Simulation summary

1. IrIn4 [P4/mmm, #123]: r2SCAN meta-GGA enthalpy of formation -0.19 eV/atom
2. CsKKr4Te [P-6m2, #187]: r2SCAN meta-GGA computed VBM–CBM gap 1.99 eV
3. Tl3TaSe4 (thallium tantalum selenide) [I-43m, #217]: HSE06 hybrid DFT computed lowest direct bandgap 2.68 eV
4. Zr3Ni3Sb4 [I-43d]: HSE06 hybrid DFT computed lowest direct bandgap 0.88 eV
5. EuBiO4 [C2/c, #15]: r²SCAN+rVV10 density 8.73 g/cc, E_hull (compound itself excluded from the hull) 14 meV atom⁻¹, E_coh 4.71 eV/atom
6. Na3Be2Ge3As [Cmcm, #63]: HSE06 hybrid DFT computed lowest direct bandgap 0.39 eV
7. UOCl3 [P42/mnm]: r²SCAN+rVV10 enthalpy of formation -2.43 eV/atom [observed: UOCl3 (phase not stated): formation enthalpy -284.2 kcal/mol (298 K)]
8. CaMn2N2 [P-4m2, #115]: r2SCAN meta-GGA enthalpy of formation -0.68 eV/atom
9. CsAg2CuSe3 [P42/mmc, #131]: r²SCAN+rVV10 density 5.94 g/cc, E_coh 3.21 eV/atom, Fermi-level density of states 0.503 per eV per atom
10. CeSiO4 [I41/amd]: r2SCAN meta-GGA bulk modulus B 168 GPa [observed: bulk modulus 171 GPa (zircon, powder, 300 K, high-pressure synchrotron XRD)]
11. LaYbAl4 [F-43m]: r2SCAN meta-GGA enthalpy of formation -0.50 eV/atom
12. CsZnSb [P63/mmc, #194]: r2SCAN meta-GGA density 4.85 g/cc, E_hull (compound itself excluded from the hull) -85 meV atom⁻¹, E_coh 2.08 eV/atom